Calculated properties

At the GGA-PBEsol level, Cu2Pd3O8 [Imm2] shows a V/N of 11.3 Å³ per atom.

According to r²SCAN, VCrMoMn3 [I4/mmm] (remark: doubtful: the cells may be in different spin or electronic states, so their differences needn't come from the stated change) has a V/N of 14.5 Å³ per atom.

According to MACE-MPA-0+D3(BJ) (machine-learned potential), wurtzite ZnTe [P63mc] has a V/N of 28.7 Å³ per atom. Experimentally, ZnTe (P63mc) has a volume of 27.59 Å³/atom (diffraction).

At the HSE level, Mg2Sc2RhAg3 [I4/mmm] shows a V/N of 18.3 Å³ per atom.

According to MACE-MPA-0+D3(BJ) (machine-learned potential), Ir4Sb4Te3S [R3] has a V/N of 21.1 Å³ per atom.

According to r²SCAN, Rh5Pd [P4/mmm] has a V/N of 13.9 Å³ per atom.

According to HSE, clinopyroxene CaZnGe2O6 [C2/c] has a V/N of 12.1 Å³ per atom. Experiment gives it a volume of 12.01 Å³/atom (298 K, diffraction).

At the GFN1-xTB (tight binding) level, ordered Ga0.5Al0.5As0.75Sb0.25 [Cm] shows a V/N of 23.9 Å³ per atom.

According to EAM (force field), TaW5Mo4 [P4/mmm] has a V/N of 16.1 Å³ per atom.

At the r2SCAN+rVV10 level, Ca8Pd3Au3Zn2 [Fmm2] shows a V/N of 24.4 Å³ per atom.

According to r²SCAN, Ba2ZnIn [Fm-3m] has a V/N of 36.7 Å³ per atom.

According to GGA-PBEsol, CuAgB2S4 [I-4] has a V/N of 14.8 Å³ per atom.

At the GGA-PBEsol level, MgTaCu4 [F-43m] shows a V/N of 13.4 Å³ per atom.

According to GGA-PBEsol, Hf6Al2N [Fm-3m] has a V/N of 18.2 Å³ per atom.

According to PET-OMAD-S+D3(BJ) (machine-learned potential), AlB2P2As [I-4m2] has a V/N of 14.6 Å³ per atom.

At the SevenNet-l3i5 (machine-learned potential) level, YRu4As10P2 [P1] shows a V/N of 18.0 Å³ per atom.